Computed values

crystal; space group; case; lab value; method; remark; result
Sr3Ra3S2O4; No. 2; -; -; WC; doubtful: it includes the strain energy of another functional's geometry; E_mix (ref. RaSrS2 and RaSrO2, both R-3m) 97.56 meV/atom
Mo2O2I7Br; No. 1; -; -; rVV10; -; "crystal density 5.436 g/cc; nearest-neighbor distance averaged over all atoms 2.449 Å; a-axis length 7.160 Å; unit cell dimension b 7.206 Å; c lattice constant 7.602 Å; average Mo-site bond length (2 nearest neighbors) 1.900 Å"
Cd2Pd2MgBa; No. 164; same cell size and shape as BaMgPd2Zn2; -; HSE; -; N(E) within ~0.2 eV of EF 0.335 states/eV per atom
As2S3 (arsenic trisulfide); No. 62; same cell size and shape as Sb2S3; unstrained As2S3 (amorphous): optical gap 2.34 eV (optical absorption); HSE06+D3(BJ); -; theoretical Eg 1.40 eV
HgTa8; No. 139; -; -; HSE12s; -; volume 18.3 Å^3/atom
chalcopyrite zinc tin arsenide; No. 122; +0.5% (001) biaxial strain; unstrained ZnSnAs2 (I-42d): volume 25.04 Å³/atom (diffraction); PET-MAD-S 1.6 (machine-learned potential); -; volume 25.4 Å^3/atom
ZnMg3O4; No. 65; -2% (001) biaxial strain; -; B3LYP; -; theoretical Eg 5.93 eV
La2Pd4PtAu3Ag2; Pm; -; -; GGA-PBEsol; -; bulk elastic modulus 139 GPa
BiHgCsBr3Cl3; No. 1; -; -; r2SCAN0; -; theoretical direct gap Eg,dir 4.980 eV
Sr3Mg3As4P2; No. 189; -; -; GGA-PBEsol; -; lowest Γ-point phonon frequency excluding acoustic modes (imaginary reported as negative) 41.44 cm^-1
Hg4SSe2Te; No. 115; -; -; r2SCAN+D4; -; volume 29.7 Å^3/atom
Na4H4TeS3; Cm; -; -; MS1; -; hole conductivity effective mass (directional harmonic mean) 1.044 m0
Al3PAs2; No. 44; -1.5% (001) biaxial strain; -; GGA-PBEsol; -; volume 21.8 Å^3/atom
B3 magnesium telluride; -; +1.6% (001) biaxial strain; unstrained MgTe (P63mc): volume 33.00 Å³/atom (diffraction); r²SCAN; -; volume 34.0 Å^3/atom
NaCsO2Cl; No. 8; -; -; SevenNet-0 (machine-learned potential); "doubtful: it relaxed to a cell whose proportions differ from the given one's by over 8%; without LO-TO splitting"; ω_max(Γ) 1154 cm^-1
TaMoCN; No. 157; -; -; PET-OMat-S (machine-learned potential); -; bulk elastic modulus 296 GPa
ScZnCsF6; No. 149; -; -; GGA-PBEsol; doubtful; hole conductivity effective mass (directional harmonic mean) 6.439 m0
Sn2NaKBr6; No. 146; -; -; PET-OMat-S (machine-learned potential); -; "VRH shear modulus G 3.22 GPa; Hill Young's modulus EH 8.28 GPa; C11 12.04 GPa; C12 6.08 GPa; C13 3.55 GPa; C33 8.64 GPa"
AlGaAu2O4; No. 51; -; -; r²SCAN; -; effective mass of electrons 0.47 m0
AlB2P2As; No. 119; +1.5% (100) biaxial strain; -; r²SCAN; -; "c lattice constant 15.44 Å; crystal density 3.317 g/cc; nearest-neighbor distance averaged over all atoms 2.104 Å; min. Al–1NN distance 2.319 Å; distance from aluminum to the furthest atom in its first coordination sphere 2.331 Å; lattice strain Δd/d0 of the (100) planes -0.515 %"
Ta2Si (ditantalum silicide); No. 164; -2% (10-10) biaxial strain; -; r²SCAN; -; volume 17.4 Å^3/atom
AlGeTe; No. 166; -; -; rev-vdW-DF2; -; "hole conductivity effective mass (directional harmonic mean) 0.171 m0; VRH shear modulus G 19.43 GPa; Hill Young's modulus EH 47.89 GPa; C11 83.85 GPa; C12 21.55 GPa"
BaGaGe; P-6m2; -; -; GGA-PBEsol; -; volume 26.8 Å^3/atom
GaB2NP2; No. 156; -; -; HSE; -; theoretical direct gap Eg,dir 2.018 eV
Si3O4; P21/c; -; -; rVV10; -; "crystal density 3.424 g/cc; nearest-neighbor distance averaged over all atoms 1.780 Å; a-axis length 6.632 Å; unit cell dimension b 4.214 Å; c lattice constant 5.145 Å; conventional unit cell angle β 90.78 deg"
Sn2TiHf; No. 123; -; -; optB88-vdW; without LO-TO splitting; ω_max(Γ) 215 cm^-1
Zn3CdS4; No. 115; -; Cd0.25Zn0.75S (alloy, P63mc): band gap 3.2 eV (film, optical absorption); N12-SX; -; theoretical Eg 3.04 eV
BiHgNaBr3Cl3; No. 1; -; -; DFT-LDA; -; hole conductivity effective mass (directional harmonic mean) 1.941 m0
PtPd2Hf; No. 123; -; -; PET-OMAD-S (machine-learned potential); -; "highest zone-center phonon frequency of the computed cell 199.7 cm^-1; E_mix (ref. HfPd3 and HfPt3, both Pm-3m) -18.09 meV/atom"
InTl3K2Br6; No. 5; -; -; GGA-PBEsol; -; volume 35.1 Å^3/atom
GaIn3AsN2Sb; No. 8; -; -; GGA-PBEsol; -; theoretical Eg 0.00 eV
InLaY2O; No. 123; -; -; SevenNet-l3i5 (machine-learned potential); -; bulk elastic modulus 84 GPa